DFT results

Calculations on the (001) face of rock-salt PbS (space group Fm-3m) (film thickness 5.9 Å) with LDA yield a computed band gap of 1.48 eV. Experiment gives bulk PbS (NaCl type, Fm-3m) a band gap of 0.42 eV.

With HSE06@PBE, we obtain for the (11-20) face of wurtzite SZn (film thickness 3.8 Å) an ionization energy of 7.19 eV. Experimentally, SZn (phase not stated) has an ionisation energy of 7.5 eV.

With LDA, we obtain for a neutral Zn vacancy (next to 3 S and 1 Se) in Zn2SSe (space group R3m) (28-atom cell, from the pure elements) (remark: doubtful: it includes the strain energy of another functional's geometry) a formation enthalpy of 3.78 eV.

Calculations on the (11-20) surface of InAlBi2 (space group R-3m) (6.4 Å film) with rev-vdW-DF2 yield a N(E) within ~0.2 eV of E_F of 0.737 states/eV per atom.

With LDA, we obtain for a two-dimensional (2D) nanosheet of AsP2Sb (space group P1) (3-layer slab) (remark: doubtful) an electron work function of 3.97 eV.

With HSE06, we obtain for a two-dimensional (2D) nanosheet of ClIn2Sb (space group P-6m2) (number of layers: 1) a CBM depth below vacuum of 3.55 eV.

Calculations on TiSi (space group Cmmm) with rVV10 yield a N(E) within ~0.2 eV of E_F of 0.586 states/eV per atom and a mean Fermi speed of 4.371 10⁵ m/s.

Calculations on Cd6Hg3Se2Te8Zn (space group C2) with PBEsol yield an enthalpy of formation of -0.26 eV/atom.

With LDA, we obtain for a neutral aluminum antisite on the palladium site in delta-Al3Pd2 (space group P-3m1) (simulation box of 30 atoms) a N(E) within ~0.4 eV of E_F of 0.214 states/eV per atom.

Calculations on a neutral Nb vacancy in ZrNb2TaSi8 (space group C222) (36-atom cell) with rev-vdW-DF2 yield a N(E) within ~0.4 eV of E_F of 0.302 states/eV per atom.

With PBEsol, we obtain for the (110) face of CGeSi2 (space group I-42d) (film thickness 3.5 Å) an ionization energy of 4.98 eV.

Calculations on a two-dimensional (2D) nanosheet of alpha-GeSe (space group Pnma) (number of layers: 1) with HSE06@PBE yield a computed band gap of 1.62 eV. Measurements on GeSe (Pnma) find a band gap of 1.26 eV (nanostructure, 4 layers, diffuse reflectance).